| compound | space group | theory | theoretical direct gap Eg,dir [eV] | experiment |
|---|---|---|---|---|
| WSeS | C2/m, monoclinic | PBE0@PBE | 2.527 | WSeS (alloy, P63/mmc): optical gap = 1.77 eV (1 layer, micro-photoluminescence peak) |